Computed values

Ta2MoC3 in #12; DFT-r2SCAN; DOS near E_F (about ±0.4 eV): 0.385 states/eV per atom
TiGa3, (100) film, about 8 Å thick, with Ge for the outermost Ga; DFT-PBE; DOS near E_F (about ±0.2 eV): 0.470 states/eV per atom
NiCuAl2 in #123, Pt replacing Cu, with 25% platinum; DFT (LDA); DOS near E_F (about ±0.4 eV): 0.263 states/eV per atom
CaBe2Ge2 in P4/nmm, neutral Ca interstitial, 30-atom cell, from the pure elements; DFT-PBE; defect formation enthalpy ΔH_f: 4.26 eV
YNiAl in #189, (10-10) slab, film thickness 18.1 Å; DFT-r2SCAN (remark: doubtful: it includes the strain energy of another functional's geometry); surface energy: 1.60 J m-2
Cs5Sr2Bi3 in I4/mmm; PET-OMat-S+D3(BJ) (machine-learned potential); formation energy per atom: -0.52 eV atom⁻¹
AlAs (aluminum arsenide) in #119, with +1.5% equibiaxial strain applied parallel to (001); HSE06+D3(BJ); theoretical maximum gap around the Fermi energy: 2.305 eV; theoretical electronic gap between occupied and empty levels: 2.305 eV; vs measured: unstrained AlAs (F-43m): band gap 2.16 eV
CsRbSnBr6 in F-43m; revTPSS; formation energy per atom: -1.37 eV atom⁻¹
GaAl5As4Sb2 in #1, Si replacing Al (site 3 of 5), 1 out of 10; DFT (LDA) (remark: doubtful); net μ_spin per cell: 0.002 Bohr magnetons; largest local spin magnetic moment μ_spin: 0.000 Bohr magnetons
WAsI in #6; DFT-r2SCAN (remark: doubtful: it includes the strain energy of another functional's geometry); formation energy per atom: 0.20 eV atom⁻¹
Hf3ZrC3N in #160; DFT-PBEsol; length of lattice vector a: 3.253 Å; lattice constant c: 31.80 Å
Ti4Mo2AlSn in #166, neutral antisite Sn on the Mo sublattice, calculated in a cell of 32 atoms; DFT-PBE; DOS near E_F (about ±0.4 eV): 0.678 states/eV per atom
SnHfO4 in #65, Si replacing Hf, 1 out of 4; DFT-r2SCAN; theoretical maximum gap around the Fermi energy: 3.107 eV; theoretical electronic gap between occupied and empty levels: 3.107 eV
FeNiB in #46; MACE-MPA-0 (machine-learned potential); mean atomic volume: 8.9 Å3/atom
Ni2AsI in #187; PET-OMat-S (machine-learned potential) (remark: without LO-TO splitting); ω_max(Γ): 237 cm⁻¹
Ag in Fm-3m, neutral Ag interstitial, 27-atom cell; DFT-PBEsol; max. displacement of host atoms: 0.396 Å